Computed values

We ran an optimally tuned hybrid with spin-orbit coupling on trigonal Zr<sub>5</sub>K<sub>4</sub>O<sub>12</sub> [P-3m1, trigonal] and found that its computed VBM–CBM gap is 5.47 eV. We ran DFT-HSE06 on trigonal Zr<sub>2</sub>HfSe<sub>6</sub> [P-3m1, trigonal] and found that its computed VBM–CBM gap is 1.11 eV. When AgIn5Te8 [C2] is calculated with DFT-HSE06, the computed VBM–CBM gap is 0.89 eV. In the lab, AgIn5Te8 (alloy, I-42m) shows a band gap of 0.99 eV (UV-vis absorption). We ran DFT-HSE06 on monoclinic Ba<sub>2</sub>O<sub>2</sub>F<sub>2</sub> [C2/m, monoclinic] and found that its computed VBM–CBM gap is 5.03 eV. When CaMg2N2 [P-3m1] is calculated with DFT-HSE06, the computed VBM–CBM gap is 3.28 eV. In experiments on it, the band gap is 3.2 eV (trigonal P-3m1, powder, 300 K, diffuse reflectance). We ran DFT-r2SCAN on hexagonal CuBaAs [P6<sub>3</sub>/mmc, hexagonal] and found that its computed VBM–CBM gap is 0.00 eV. We ran evGW0 on cubic beryllium telluride [F-43m, cubic] and found that its computed VBM–CBM gap is 3.34 eV. When BeTe (F-43m) is measured, the band gap is 2.8 eV (zinc blende, 300 K, indirect, optical reflection). We ran DFT-r2SCAN on monoclinic Y<sub>2</sub>O<sub>5</sub>Se [P2<sub>1</sub>/c, monoclinic] and found that its computed VBM–CBM gap is 4.73 eV.